DFT results

crystal	space group	system	theory	remark	result	observed
Pb4 Se5 Sn1	I4/mmm	-	LAK	doubtful: it includes the strain energy of another functional's geometry	energy of formation -0.6 eV/atom	-
gallium(III) phosphide (GaP)	R3̄m	-1% biaxial strain in the (11-20) plane	r2SCAN+D4	-	lowest optical phonon at the zone centre (negative if imaginary) 73.00 cm⁻¹; mean electronic relative permittivity 10.82; long-wavelength refractive index (mean over directions) 3.290	unstrained GaP (F-43m): electronic permittivity = 9.11 (300 K), refractive index = 3.31
Ga1 In1 S6 Sc2	P3̄m1	-	DFT-PBE	-	lowest optical phonon at the zone centre (negative if imaginary) 26.44 cm⁻¹	-
lanthanum diantimonide (LaSb₂)	Cmce	+1.2% biaxial strain in the (001) plane	DFT-PBEsol	-	mean in-plane stress, positive in tension 1.180 GPa	-
CuPt-ordered InGaP₂	R3m	at 0.5 GPa	GFN1-xTB (tight binding)	-	lowest optical phonon at the zone centre (negative if imaginary) 52.79 cm⁻¹	-
Ge1 Se4 Sn1	-	two-dimensional crystal, on the lattice of HfSnSe4	PW91	-	ionization energy 5.9 eV	-
Eu1 Si1 Zn1	Immm	+1.6% biaxial strain in the (100) plane, other dimensions held	DFT-PBEsol	-	net moment 2.3 μB/atom	-
Mg1 Se2 Zn1	Pmn2₁	-	DFT (LDA)	-	mean electron mass 0.13 m_e	-
HfZr3Nb2N6	P3m1	-0.5% biaxial strain in the (0001) plane	DFT-PBEsol	-	theoretical band gap 0.0 eV	-
montroydite (HgO)	Pnma	-	GW (G0W0@PBE)	-	theoretical smallest direct gap 2.569 eV	-
Li1 Pd2 Sn1	Fm3̄m	-	DFT-PBEsol	-	elastic constant C44 62.97 GPa; Poisson's ratio (Hill average) 0.409	-
GaAl3O6	R3	-	GW (G0W0@PBE)	-	theoretical band gap 7.0 eV	GaAl3O6 (alloy, R-3c): band gap = 7.88 eV (film, XPS energy-loss onset)